Simulation summary

* orthorhombic Ag₃Sn, (100) surface, 7.3 Å film: r2SCAN+D3(BJ)+SOC N(E) within ~0.2 eV of E_F 0.293 states/eV per atom
* orthorhombic ScNb₂VB₄ (space group Amm2): r2SCAN N(E) within ~0.2 eV of E_F 0.440 states/eV per atom
* monoclinic WMoGe₂Si₂ (space group C2/m), (100) surface, 16.0 Å film: optB86b-vdW N(E) within ~0.2 eV of E_F 0.417 states/eV per atom
* FeB-type TiB, (001) surface, 9.0 Å film: rev-vdW-DF2 N(E) within ~0.2 eV of E_F 0.723 states/eV per atom
* monoclinic YCI (space group C2/m), ultrathin sheet, 2 layers: PBE+rVV10L N(E) within ~0.2 eV of E_F 0.280 states/eV per atom
* TaC, thin (110)-oriented layer, about 8 Å thick, with Hf for the outermost Ta: PBE (remark: doubtful) N(E) within ~0.2 eV of E_F 0.445 states/eV per atom
* alpha′-Ag₃In, (111) surface, 14.7 Å film: LDA (remark: doubtful) N(E) within ~0.2 eV of E_F 0.452 states/eV per atom
* orthorhombic AlW₂ (space group Fmmm), (001) surface, 13.1 Å film: PBEsol N(E) within ~0.2 eV of E_F 0.834 states/eV per atom
* orthorhombic PbSiGe₂ (space group Pmn2₁), (100) surface, 4.2 Å film: PBE N(E) within ~0.2 eV of E_F 0.582 states/eV per atom
* orthorhombic TiVSi₄ (space group Amm2), (010) surface, 5.2 Å film: PBE N(E) within ~0.2 eV of E_F 0.768 states/eV per atom
* tetragonal AuIn (space group P4/mmm), (110) surface, 10.4 Å film: revPBE+D3(BJ) (remark: doubtful) N(E) within ~0.2 eV of E_F 0.289 states/eV per atom
* RuIrSi₂, thin (110)-oriented layer, about 15 Å thick: PBEsol N(E) within ~0.2 eV of E_F 0.463 states/eV per atom
* monoclinic TaW₆ (space group C2/m), (001) surface, 7.0 Å film: PBEsol N(E) within ~0.2 eV of E_F 0.774 states/eV per atom
* tetragonal CuO (space group P4₂/mmc), (101) surface, 7.7 Å film: PBEsol N(E) within ~0.2 eV of E_F 0.697 states/eV per atom
* tetragonal MnCo₂Pd (space group P4mm): PBE N(E) within ~0.2 eV of E_F 0.732 states/eV per atom, average Fermi velocity 3.044 10⁵ m/s, spin polarisation near the Fermi level -51.40 %, maximum local spin moment 3.499 Bohr magnetons
* hcp Co (space group P6₃/mmc): PBE N(E) within ~0.2 eV of E_F 0.841 states/eV per atom, average Fermi velocity 3.791 10⁵ m/s, spin polarisation near the Fermi level -62.53 %, maximum local spin moment 1.574 Bohr magnetons; vs experimental value: ordered moment 1.71 μB (powder, for Co)